[DFT (r2SCAN)] LaInS₃ (Pnma): density ρ = 5.23 g/cm3, ΔE vs. competing phases = 20 meV/atom, energy of cohesion = 4.67 eV per atom [observed: LaInS3 (orthorhombic, Pbam): density = 4.65 g/cm³ (directly measured density)]
[r2SCAN+rVV10] Y₅InTe₄ (I4/m): B_0 = 63 GPa
[DFT (r2SCAN)] Sc₂Hf₃N₄ (P-3m1): density ρ = 9.67 g/cm3, energy of cohesion = 6.91 eV per atom, DOS at the Fermi level = 0.315 per eV per atom
[hybrid DFT (HSE06)] CdGaSbTe (R3m): calculated smallest valence-to-conduction band separation at the same k-point = 0.60 eV, calculated band gap including spin-orbit coupling = 0.33 eV
[DFT (r2SCAN)] delta-titanium hydride, non-spin-polarized: calculated bandgap = 0.00 eV [observed: TiH2 (Fm-3m): band gap = 0 eV (metallic, no gap)]
[r2SCAN+rVV10] CuAsTe (Pnma): E_form of the lowest-energy stoichiometric antisite pair = 0.63 eV
[r2SCAN+rVV10] YIrCu (Imma), (211) surface: work function Φ = 3.70 eV
[hybrid DFT (HSE06)] Sc₆SeO₁₂ (R-3): calculated bandgap = 4.55 eV
[hybrid DFT (HSE06)] Ca₂CdAs₂ (Cm): calculated smallest valence-to-conduction band separation at the same k-point = 1.38 eV, calculated band gap including spin-orbit coupling = 1.30 eV [observed: band gap = 1.0 eV (UV/vis absorption)]
[DFT (LDA)] Ti₂MoIr (Fm-3m): modulus of rigidity = 99 GPa, Young's modulus of elasticity = 260 GPa
[DFT (r2SCAN)] tapiolite iron(II) tantalate: net spin moment = 0.00 μ_B/atom
[r2SCAN+U, scaled to measurement] Mg2CdZnS4 (I-42m): photoluminescence (PL) emission energy of divalent manganese from r2SCAN with a Hubbard U correction = 2.22 eV